DFT results

With DFT (PBEsol), we obtain for TaFeNi2 (I4/mmm) a magnetic moment of 0.43 μB/atom.
With MACE-MPA-0 (machine-learned potential), we obtain for YSc2In2N5 (C2/c) an E_f of -1.01 eV/atom.
Calculations on LiMgPdSn (P4/nmm, #129) with DFT (r2SCAN) yield a DOS within ~0.4 eV of E_F of 0.279 states/eV per atom and an energy difference ΔE with respect to the F-43m ordered configuration of 68.61 meV/atom.
With MACE-MPA-0 (machine-learned potential), we obtain for Ba2PtCuSb2 (P-6m2) (-1.5% biaxial strain in the (0001) plane) a mean atomic volume of 29.3 Å3/atom.
With MACE-MPA-0 (machine-learned potential), we obtain for Ba2IrZnS6 (Fm-3m, #225) a lowest optical-branch frequency at the BZ center (negative for an imaginary mode) of -97.41 cm⁻¹.
With PET-MAD-S 1.6 (machine-learned potential), we obtain for CsPtF6 (R-3m, #166) (remark: without LO-TO splitting) a highest optical phonon frequency at Γ of 625 cm⁻¹. When CsPtF6 (R-3) is measured, the highest zone-centre phonon is 636 cm⁻¹ (Raman).
Calculations on PrAuAl3 (I4mm, #107) with DFT (PBEsol) yield a magnetic moment of 0.43 μB/atom.
With rev-vdW-DF2, we obtain for Sn2Sb2Te5 (P-3m1, #164) an E_f of -0.21 eV/atom.
With DFT (LDA), we obtain for Tl2MnSiTe4 (I-42m, #121) (remark: doubtful: it includes the strain energy of another functional's geometry) an E_f of -0.03 eV/atom.
With PET-OMat-S (machine-learned potential), we obtain for Mo2ZnN (P63/mmc) an incompressibility of 201 GPa.
Calculations on In3Au2Co2Sb3 (P3m1) with hybrid DFT (HSE06) yield a calculated VBM–CBM gap of 0.00 eV.
Calculations on C4H4Cl2 (P-1, #2) (pressure: 3 GPa) with rVV10 (remark: doubtful) yield an orientationally averaged effective hole mass (harmonic average) of 1.871 mₑ.
With hybrid DFT (HSE06), we obtain for NaAgI6 (P-1, #2) (-0.75% (001) biaxial strain) an electron band mass of 1.07 mₑ.
With r²SCAN+D3(BJ), we obtain for CuAgIrBr6 (R3, #146) (-2.4% (0001) biaxial strain) a cell parameter a of 6.459 Å, a cell length c of 18.28 Å, a density of 6.361 g/cc, an average distance from each atom to its closest neighbor of 2.528 Å, a min. Cu–1NN distance of 2.586 Å and a longest Cu–neighbour distance in the first coordination sphere of 2.592 Å.
With MS0, we obtain for Ag5Al2 (I4/mmm, #139) (pressure: 2.5 GPa) a calculated VBM–CBM gap of 0.00 eV.
Calculations on TiPdGe (P-62m, #189) with PET-OMat-S (machine-learned potential) yield a mean atomic volume of 15.9 Å3/atom. Experiment gives it a volume of 15.52 Å³/atom (293 K, diffraction).
With SOGGA, we obtain for Y2TaCo2 (Immm) (+1.5% biaxial strain in the (001) plane) a mean atomic volume of 18.8 Å3/atom.
With PET-OMAD-S (machine-learned potential), we obtain for Zr6PtSn (Pm-3, #200) an aggregate compressional wave velocity V_P of 4.466 km/s, a transverse elastic wave velocity in the polycrystal of 2.276 km/s and a Debye temperature Θ_D from the average sound velocity of 278.0 K.
Calculations on AuAg4Zn4 (I4/mmm) with DFT (PBEsol) yield a mean atomic volume of 15.4 Å3/atom.
Calculations on BeGa2Te4 (I-4, #82) (+1% (001) biaxial strain) with HLE17 (remark: doubtful) yield an electron band mass of 0.32 mₑ.
With EAM (force field), we obtain for Ta11W (Cmmm, #65) (+3% (001) biaxial strain) an energy difference ΔE with respect to the unstrained lattice of 23.92 meV/atom and a direction-averaged in-plane stress σ_ip (positive for tension) of 7.168 GPa.
With MACE-MPA-0 (machine-learned potential), we obtain for Nb2WCo5 (Imm2, #44) an incompressibility of 217 GPa.
With hybrid DFT (HSE06), we obtain for GeAs2Te4 (R-3m, #166) (-1% (0001) biaxial strain) a calculated VBM–CBM gap of 0.52 eV.
Calculations on L12 Pt3Al with AM05 yield a DOS within ~0.2 eV of E_F of 0.686 states/eV per atom and an average Fermi velocity of 3.838 10⁵ m/s.